ordered InSe0.5S0.5, 2D sheet / HSE06@PBE (remark: doubtful) / conduction band minimum below the vacuum level: 4.07 eV
AlFeMnSb [P21, #4] / PBE / volume: 14.8 Å³/atom
ordered Ga0.25Al0.75N [Cm, #8] / HSE03 / computed Eg (direct): 4.664 eV [measured: Ga0.25Al0.75N (alloy, wurtzite, P63mc): band gap 5.25 eV (film, 300 K, deep-UV photoluminescence)]
Zn3Be3SSe5 [P3m1, #156] / PBEsol / volume: 19.1 Å³/atom
TiSi2O6 [C222, #21] / PBE (remark: doubtful: it includes the strain energy of another functional's geometry) / enthalpy of formation: -2.89 eV atom⁻¹
HfSeO5 [Pnma, #62] / SevenNet-l3i5 (machine-learned potential) (remark: without LO-TO splitting) / highest optical phonon frequency at Γ: 966 1/cm
GaS (gallium(II) sulfide) [F-43m, #216] / r2SCAN+D3(BJ)-ATM / enthalpy of formation: -0.24 eV atom⁻¹ [measured: GaS (P63/mmc): formation enthalpy -209.2 kJ/mol (298.15 K)]
ordered Ba0.5Sr0.5HfO3 [P4/mmm, #123], under uniaxial strain of +1% in the [001] direction, other dimensions fixed / PBE (remark: doubtful) / directionally averaged hole effective mass (harmonic mean): 1.287 m₀
rock-salt titanium nitride [Fm-3m, #225], uniaxial [001] strain of -3% / PBE / volume: 9.4 Å³/atom [measured: unstrained TiN (Fm-3m): volume 9.51 Å³/atom (diffraction)]
Ga2Hf3C4P [R3m] / PBEsol / computed bandgap energy: 0.00 eV
SnGeSiN4 [Pm] / PBE+D3(BJ) / computed Eg (direct): 1.809 eV
Ge3C [C2/m] / r²SCAN / D(E) averaged from about 0.2 eV below to about 0.2 eV above EF: 0.298 states/eV per atom